Calculated properties

At the HSE level, orthorhombic GaGeSc (space group Cmcm) shows a mean atomic volume of 18.2 Å³ per atom.
At the HSE level, trigonal Ag8Bi3Cu (space group P3m1) shows a mean atomic volume of 21.2 Å³ per atom.
According to GGA-PBEsol, orthorhombic Co3Ga (space group Cmcm) (ferromagnetically ordered) has a magnetization M of 0.84 μB per atom.
According to HSE, trigonal S8SnTi2Zr (space group P3m1) has a calculated band gap Eg of 1.26 eV.
According to OFR2, cubic nickel (space group Fm-3m) ([111] axis strained uniaxially by -0.75%) has a mean atomic volume of 10.3 Å³ per atom. When unstrained Ni (Fm-3m) is measured, the volume is 10.94 Å³/atom (293 K, diffraction).
At the GGA-PBEsol level, orthorhombic Pb2S3SeSn2 (space group Cmmm) ([001] axis strained uniaxially by +0.5%) shows a mean atomic volume of 25.4 Å³ per atom.
At the OFR2 level, orthorhombic Cd2LaRh (space group Cmcm) (remark: doubtful: it includes the strain energy of another functional's geometry) shows a heat of formation of -0.53 eV/atom.
According to r2SCAN0, Li2GeO3 (space group Cc) has a calculated smallest valence-to-conduction band gap at the same k-point of 6.507 eV. Experiment gives Li2GeO3 (Cmc21) an optical gap of 6.0 eV.
According to LDA, Ti2CoPd2Si4 (space group P-3m1) has a mean atomic volume of 14.9 Å³ per atom.
According to LMBJ, BeCd2SSe2 (space group Imm2) has a hole effective mass mh* harmonically averaged over directions of 0.482 m₀.
At the LDA level, triclinic C18H8B2N4O4 (space group P-1) (1 GPa) (remark: doubtful) shows a hole effective mass mh* harmonically averaged over directions of 0.968 m₀.
At the HISS level, rhombohedral Br2HK (space group R-3m) shows a mean atomic volume of 36.8 Å³ per atom.
At the r²SCAN level, rhombohedral In3Mg2 (space group R-3m) (biaxially strained by -1.5% in the (11-20) plane) shows a c lattice constant of 35.13 Å, a calculated density of 5.571 g/cm^3, a mean distance to the closest neighbouring atom of 3.022 Å, a distance from indium to the closest atom in its first coordination shell of 3.009 Å, a longest In–X distance (X = first-shell neighbor) of 3.453 Å and an ε⊥ (normal to the (11-20) plane) of 1.650 %.
According to SevenNet-0 (machine-learned potential), orthorhombic LaO4SrV (space group Cmmm) has a mean atomic volume of 14.0 Å³ per atom.
According to BLYP, Heusler Co2GeMn (biaxially strained by -0.8% in the (001) plane) has a DOS within ~0.2 eV of EF of 0.357 states/eV per atom, an average band velocity magnitude at EF of 4.830 10⁵ m/s, a DOS spin polarization near EF of 82.24 %, a maximum spin magnetic moment on a single atom of 3.030 Bohr magnetons, a strain energy of 0.900 meV per atom and an avg. in-plane stress (+ = tension) of -1.551 GPa. In experiments on unstrained Co2GeMn (L21, Fm-3m), the ordered moment is 3.6 μB (for Mn).
At the MACE-MPA-0 (machine-learned potential) level, orthorhombic MnNb4Ru (space group Amm2) shows an energy relative to the Pmmn ordering of 4.211 meV per atom.
According to r²SCAN, trigonal Al3As2B3Sb4 (space group P3m1) has a mean atomic volume of 21.8 Å³ per atom.
According to evGW@r2SCAN, tetragonal Cs3NbO8 (space group I-42m) has a calculated band gap Eg of 6.76 eV.
According to PET-OMat-S (machine-learned potential), tetragonal TaZn (space group P4/nmm) has a frequency of the lowest Γ-point optical mode (negative values denote imaginary frequencies) of 113.3 1/cm.
According to SevenNet-l3i5 (machine-learned potential), hexagonal Co7V (space group P-6m2) (remark: without LO-TO splitting) has a highest phonon wavenumber at q = 0 (without LO–TO splitting) of 298 1/cm.
According to r²SCAN, PtRu (space group R-3m) has a DOS within ~0.2 eV of EF of 1.363 states/eV per atom, an average band velocity magnitude at EF of 4.484 10⁵ m/s, a G_VRH of 152.0 GPa, a VRH Young's modulus of 391.2 GPa, an elastic stiffness constant C11 of 504.4 GPa and an elastic stiffness constant C12 of 232.0 GPa.
At the r²SCAN level, trigonal AlGaN2 (space group P3m1) (ordered P3m1 structure with 38% unlike-atom pairs) shows a calculated density of 4.744 g/cm^3, a mean distance to the closest neighbouring atom of 1.907 Å, a length of lattice vector a of 3.146 Å and a c lattice constant of 20.38 Å.
According to rev-vdW-DF2, tetragonal HNaTe (space group P4/nmm) (remark: without LO-TO splitting) has a highest phonon wavenumber at q = 0 (without LO–TO splitting) of 1956 1/cm.
At the GLLB-SC level, trigonal AlGa2N3 (space group P3m1) (biaxially strained by +1% in the (0001) plane) shows a calculated smallest valence-to-conduction band gap at the same k-point of 3.923 eV. Experiment gives AlGa2N3 (alloy, P63mc) a band gap of 4.09 eV (film, photoluminescence peak).